Calculated properties

Task: estimate the revTPSS result for WC-type niobium mononitride (-3.6% biaxial strain parallel to (10-10), zero out-of-plane strain).
Answer: mean density of states in a window of roughly ±0.2 eV centred on E<sub>F</sub> 0.113 states/eV per atom, strain energy per atom 80.70 meV atom⁻¹ and mean in-plane normal stress in the tension-positive convention -35.43 GPa

Task: estimate the PBE result for an isolated sheet of SnS<sub>2</sub> (tin(IV) sulfide).
Answer: ΔE<sub>f</sub> -0.38 eV atom⁻¹

Q: What does MACE-MPA-0 (machine-learned potential) give for fcc metallic lithium?
A: The volume per atom is 20.0 A^3/atom.
In the lab, it shows a volume of 21.35 Å³/atom (diffraction).

Task: estimate the PET-MAD-S 1.6+D3(BJ) (machine-learned potential) result for Al<sub>4</sub>Se<sub>3</sub>S (P3m1).
Answer: volume per atom 24.1 A^3/atom

Q: What does MACE-MPA-0 (machine-learned potential) give for CdZn<sub>3</sub>Te<sub>4</sub> (Amm2)?
A: The ΔE<sub>f</sub> is -0.48 eV atom⁻¹.

Task: estimate the r²SCAN result for an isolated sheet of PtSe<sub>2</sub> (platinum(IV) selenide) (biaxially strained in plane by +1.5%).
Answer: VBM depth below vacuum 6.01 eV

Q: What does HSEsol give for Mg<sub>3</sub>ZnO<sub>4</sub> (Pm-3m)?
A: The calculated band-gap energy is 4.06 eV.

Q: What does r²SCAN give for Ba<sub>2</sub>SbTaO<sub>6</sub> (Fm-3m)?
A: The calculated direct band gap is 2.021 eV.

Task: estimate the SCAN result for SiSn (R-3m).
Answer: mean density of states in a window of roughly ±0.2 eV centred on E<sub>F</sub> 0.187 states/eV per atom and mean Fermi speed 4.547 10⁵ m/s

Task: estimate the rev-vdW-DF2 result for romarchite (stannous oxide) (under biaxial strain of -1.2% in the (001) plane) (remark: without LO-TO splitting).
Answer: highest Γ-point phonon frequency 466 cm⁻¹

Q: What does SCAN give for MnPtAgPb (F-43m)?
A: The mean density of states in a window of roughly ±0.4 eV centred on E<sub>F</sub> is 0.339 states/eV per atom, the spin polarization near the Fermi level is -13.26 % and the largest atomic spin magnetic moment is 4.196 μB.

Task: estimate the PBE result for famatinite-type Cu<sub>3</sub>AsSe<sub>4</sub> (under biaxial strain of +1.5% in the (100) plane).
Answer: calculated band-gap energy 0.00 eV
In the lab, unstrained Cu3AsSe4 (I-42m) shows a band gap of 0.88 eV (298 K).

Q: What does GFN1-xTB (tight binding) give for NbMo2S3Se3 (P3m1) (remark: doubtful: it relaxed to a cell whose proportions differ from the given one's by over 8%)?
A: The lowest optical-branch frequency at the BZ center (negative for an imaginary mode) is 14.95 cm⁻¹.

Task: estimate the PBE+D3 result for an isolated sheet of GeSe (germanium monoselenide) (remark: doubtful).
Answer: VBM depth below vacuum 5.28 eV

Q: What does LDA give for ZrMo<sub>2</sub>SnS<sub>8</sub> (P2)?
A: The mean density of states in a window of roughly ±0.4 eV centred on E<sub>F</sub> is 0.536 states/eV per atom.

Task: estimate the PBE result for Sn3SiO8 (P3m1).
Answer: ΔE<sub>f</sub> -1.56 eV atom⁻¹